Calculated properties

| formula | space group | system | experiment | theory | remark | calculated band gap [eV] |
|---|---|---|---|---|---|---|
| Zr2S3 | C2/m | (010) surface, 21.4 Å film | - | BEEF-vdW | - | 0.0 |
| As1 Cd6 K3 P5 Rb3 | P31m | - | - | CAM-B3LYP | - | 3.3 |
| Ni1 Pd2 Sc4 Zn1 | R-3m | (11-20) surface, film 11.5 angstroms in thickness | - | optPBE-vdW | - | 0.0 |
| ordered In$_{0.6}$Ga$_{0.4}$P | I-4m2 | (100) surface, film 4.0 angstroms in thickness | - | sX-LDA | - | 1.8 |
| Ir2BiSbSe2 | P21 | - | - | BLYP | - | 0.8 |
| Au1 Ba2 F1 O2 | R-3m | - | - | N12-SX | - | 3.5 |
| SrSeO3 | Pnma | (100) surface, 12.5 Å film | - | HSE | - | 5.2 |
| LaNiRuGe2 | I-4m2 | - | - | r²SCAN | - | 0.0 |
| Fe1 Sb1 V1 | P6$_3$/mmc | (11-20) surface, film 8.7 angstroms in thickness | - | r²SCAN | doubtful | 0.0 |
| Ag3 Sn1 | Imm2 | (100) surface, film 7.8 angstroms in thickness | bulk Ag3 Sn1 (Pmmn): band gap 0 eV (a metal, no gap) | r²SCAN | - | 0.0 |
| Ag2 Cu1 Mg1 | Fm-3m | (110) surface, film 11.1 angstroms in thickness | - | HSE12s | - | 0.0 |
| Al1 Bi1 O6 Sr2 | I4/m | (100) surface, film 5.6 angstroms in thickness | - | HSE | - | 2.5 |
| Lu1 O6 Sc1 Y2 | P-6m2 | (11-20) surface, film 3.6 angstroms in thickness | - | HSEsol+SOC | - | 4.6 |
| Ag1 Ni2 Si1 | P4/mmm | (110) surface, film 9.7 angstroms in thickness | - | LDA | - | 0.0 |
| TiNi2Si6 | P-3m1 | (10-10) surface, 9.6 Å film | - | HSEsol | - | 0.0 |
| CoNi3Cu2 | P3m1 | (11-20) surface, 6.2 Å film | - | GGA-PBEsol | - | 0.0 |
| Al2 Ga1 P1 Sb2 | Imm2 | (100) surface, film 8.4 angstroms in thickness | - | N12-SX | - | 1.6 |
| Co1 Cr1 V2 | P4/mmm | (110) surface, film 8.1 angstroms in thickness | - | N12 | - | 0.0 |
| Ga1 Hf1 Ni2 | Fm-3m | (110) surface, film 6.4 angstroms in thickness | - | GGA-PBEsol | - | 0.0 |
| Cd5Se4Te | I-4 | - | CdSe0.8Te0.2 (alloy, P63mc): band gap 1.56 eV (film, optical absorption) | HSE03 | - | 1.3 |
| Nb4Co3RuAl2 | C2 | - | - | HSE | - | 0.0 |
| aluminium antimonide (AlSb) | P4$_2$/mnm | (100) surface, film 18.7 angstroms in thickness | bulk AlSb (zincblende, F-43m): band gap 1.63 eV | HSE | - | 0.8 |
| Cd2 Cl6 Mg1 | C2/m | isolated sheet, N = 3 layers | - | HSE06+D3 | - | 5.3 |
| Au5 Ba2 Ga1 | I4mm | (100) surface, film 16.3 angstroms in thickness | - | r²SCAN | - | 0.0 |